First-principles data

We ran r²SCAN on B3N2P (space group I-4m2, No. 119) (uniaxial [110] strain of -2.4%, laterally clamped) and found that its nearest-neighbor distance averaged over all atoms is 1.662 Å, its smallest first-neighbour distance of boron is 1.622 Å and its maximum first-shell bond length around boron is 1.626 Å. When AlIn2Sc3N6 (space group P-3m1, No. 164) is calculated with r2SCAN+rVV10, the hole effective mass mh* harmonically averaged over directions is 0.650 mₑ. We ran N12 on AlZr3C (space group Pm-3m, No. 221) and found that its Poisson's ratio νH in the Hill approximation is 0.217, its longitudinal sound velocity vl (polycrystalline) is 7.007 km s⁻¹, its vt (polycrystal) is 4.211 km s⁻¹ and its elastic-constant Debye temperature TD is 529.9 K. When Zn2La2AsSbO2 (space group P4mm, No. 99) is calculated with r²SCAN, the hole effective mass mh* harmonically averaged over directions is 0.310 mₑ. When rocksalt NbC (uniaxial strain ε = +1.5% along [111]) is calculated with PET-MAD-S 1.6 (machine-learned potential), the mean atomic volume is 11.4 A^3/atom. In the lab, unstrained NbC (Fm-3m) shows a volume of 11.16 Å³/atom (diffraction). We ran r²SCAN on Y2Ba2O5 (space group C2/m, No. 12) and found that its calculated electronic band gap is 3.34 eV. When TiCoAl2 (space group P4/mmm) is calculated with GGA-PBEsol, the average DOS within approximately ±0.2 eV of the Fermi level is 0.757 states/eV per atom, the mean carrier speed at the Fermi energy is 3.117 10⁵ m/s, the Hill shear modulus is 90.49 GPa, the polycrystalline Young's modulus (Hill) is 225.1 GPa, the second-order elastic constant C11 is 255.3 GPa and the second-order elastic constant C12 is 79.77 GPa. When Pt2Si (space group Fm-3m, No. 225) is calculated with PBEsol+SOC, the average DOS within approximately ±0.2 eV of the Fermi level is 0.512 states/eV per atom. When B5P2As2Sb (space group R3m) is calculated with HSE06, the calculated electronic band gap is 0.96 eV. We ran TPSSh on Mn2OSe (space group I-42d, No. 122) (remark: not the ground state) and found that its net magnetic moment μ is 2.50 μB per atom. We ran vdW-DF on orthorhombic TaLaO4 and found that its mean atomic volume is 14.4 A^3/atom. Experimentally, it has a volume of 13.72 Å³/atom (diffraction). We ran HSE06+BSE on MgS (space group Pmmn, No. 59) and found that its refractive index at 589 nm including excitonic effects is 2.134. As measured, MgS (Fm-3m) has a refractive index of 2.271 (at 589 nm, 298 K). We ran BEEF-vdW on ordered InSb0.75P0.25 (space group Cm, No. 8) (uniaxial strain ε = +2% along [001]) and found that its mean atomic volume is 34.9 A^3/atom. When cristobalite-type BPO4 (space group I-4) (at 8 GPa) is calculated with HSE06+BSE, the electron–hole binding energy of the lowest direct excitonic state is 1.467 eV, the E_opt (first bright exciton) is 9.007 eV and the refractive index at 589 nm including excitonic effects is 1.688. In the lab, BPO4 (high-cristobalite type, I-4) at ambient pressure shows a refractive index of 1.597 (at 589 nm, mean index). When GaPt2CaSr (space group Imm2, No. 44) (-1.5% (010) biaxial strain) is calculated with LDA, the calculated electronic band gap is 0.00 eV. When Ta2VMoGa2 (space group P-4m2) (on the lattice of Hf2VMoGa2) is calculated with HSE06, the average DOS within approximately ±0.2 eV of the Fermi level is 0.274 states/eV per atom.